Calculated properties

crystal, symmetry, case, functional, remark, result, expt.
(11-20) trigonal CoMoNi surface, "P3m1, #156", 5.2-Å-thick slab, PBEsol, -, calculated electronic band gap 0.00 eV, -
rhombohedral GeLa2MgO6, "R-3, #148", -, WC, -, calculated widest band gap in the vicinity of the Fermi level 4.287 eV; calculated energy of the lowest unoccupied state relative to the highest occupied state 4.287 eV, -
La2Pd6Al, P-3m1, "(10-10) surface, 19.8 Å film", HSE06, -, calculated electronic band gap 0.00 eV, -
zircon DyO4V, -, -, HSEsol, -, calculated electronic band gap 3.70 eV, "optical gap = 3.72 eV (roughly, at an unstated temperature, by diffuse reflectance, on a polycrystal)"
cubic CoMoSi, "F-43m, #216", "Al atom occupying a Co lattice site, 1 in every 8 substituted", PBEsol, -, cell length a 5.522 Å; average bond length at the dopant site (8 nearest neighbors) 2.426 Å; volume change per atom 1.688 %, -
tetragonal Fe3Ni5Pt2, "P4/mmm, #123", -, PBEsol, -, volume per atom 11.7 Å^3/atom, -
Rh4NiIn5, P4/mmm, "(101) surface, 9.2 Å film", HSE06, doubtful: it includes the strain energy of another functional's geometry, γ_surf 1.84 J/m², -
(100) tetragonal Ag2Cu4Ni surface, "I4mm, #107", 4.1-Å-thick slab, PBEsol, -, magnetization M 0.06 μB/atom, -
tetragonal AsFe2PSr, "I4mm, #107", "Sn atom occupying an As lattice site, 1 in every 5 substituted", PBEsol, -, DOS within ~0.4 eV of EF 0.672 states/eV per atom, -
tetragonal InTe, -, "Si atom occupying an In lattice site (4-fold site), with 25% silicon", r2SCAN, -, cell length a 8.412 Å; c lattice constant 7.228 Å; average bond length at the dopant site (4 nearest neighbors) 2.571 Å; volume change per atom -4.123 %, -
(010) orthorhombic PdSnZr surface, "Pnma, #62", 6.8-Å-thick slab, vdW-DF3-opt2, -, calculated electronic band gap 0.00 eV, -
epsilon-InSe, "P-6m2, #187", "Mo atom occupying a Se lattice site (site 1 of 2), 1 in every 16 substituted", r2SCAN, -, cell spin magnetic moment 4 μB; largest single-site spin moment (m_max) 3.215 μB, -
orthorhombic O4SnSr2, "Cmce, #64", "Te atom occupying a Sn lattice site, 1 in every 4 substituted", PET-OMat-S+D3(BJ) (machine-learned potential), -, energy of substitution 2.63 eV, -
rhombohedral Ta6Zn7, "R-3m, #166", "Al atom occupying a Zn lattice site (6-fold site), with 14.3% aluminum", r2SCAN, -, DOS within ~0.4 eV of EF 0.422 states/eV per atom, -
Chevrel phase CaMo6Se8, -, "I atom occupying a Se lattice site (next to 1 Ca and 3 Mo), 1 in every 16 substituted", r2SCAN, -, DOS within ~0.4 eV of EF 0.360 states/eV per atom, -
tetragonal Co2PdSi2, "P4/mbm, #127", -, MS0, -, DOS within ~0.4 eV of EF 0.511 states/eV per atom, -